Computed values

When CuAg<sub>2</sub>Sn (Fm-3m) is calculated with PBE (remark: without LO-TO splitting), the ω<sub>max</sub>(Γ) is 134 cm^-1.
We ran PBE on B2 RuAl (Pm-3m) (ε_[110] = +1.2%, uniaxial) (remark: without LO-TO splitting) and found that its ω<sub>max</sub>(Γ) is 314 cm^-1.
We ran MACE-MPA-0+D3(BJ) (machine-learned potential) on KNa<sub>2</sub>AgO<sub>2</sub> (I4mm) (remark: without LO-TO splitting) and found that its ω<sub>max</sub>(Γ) is 508 cm^-1.
When Hg<sub>2</sub>PCl (P3m1) is calculated with PBE+D4 (remark: without LO-TO splitting), the ω<sub>max</sub>(Γ) is 285 cm^-1.
When ScInN2 (R-3m) (at 6 GPa) is calculated with PBE (remark: without LO-TO splitting), the ω<sub>max</sub>(Γ) is 587 cm^-1.
When NbTaCSi (R3m) is calculated with SevenNet-l3i5 (machine-learned potential) (remark: without LO-TO splitting), the ω<sub>max</sub>(Γ) is 549 cm^-1.
When α-quartz SiO2 (P3121) (-2% biaxial strain in the (0001) plane) is calculated with PBE (remark: without LO-TO splitting), the ω<sub>max</sub>(Γ) is 1132 cm^-1. In the lab, unstrained SiO2 (P3221) shows a highest zone-centre phonon of 1157 cm⁻¹ (1.5 K, infrared reflectivity fit).
We ran PBEsol on ThRu2 (Fd-3m) (remark: without LO-TO splitting) and found that its ω<sub>max</sub>(Γ) is 254 cm^-1.
We ran PET-OMat-S (machine-learned potential) on MgAl (R-3m) (remark: without LO-TO splitting) and found that its ω<sub>max</sub>(Γ) is 288 cm^-1.
When an atomically thin sheet of MnI<sub>2</sub> (constrained to the MgI<sub>2</sub> lattice) is calculated with MACE-MPA-0 (machine-learned potential) (remark: without LO-TO splitting), the ω<sub>max</sub>(Γ) is 185 cm^-1.
We ran rev-vdW-DF2 on Pb<sub>2</sub>SiC (P-6m2) (remark: doubtful: it relaxed to a cell whose proportions differ from the given one's by over 8%; without LO-TO splitting) and found that its ω<sub>max</sub>(Γ) is 401 cm^-1.
When an atomically thin sheet of PbO is calculated with MACE-MPA-0 (machine-learned potential) (remark: without LO-TO splitting), the ω<sub>max</sub>(Γ) is 414 cm^-1.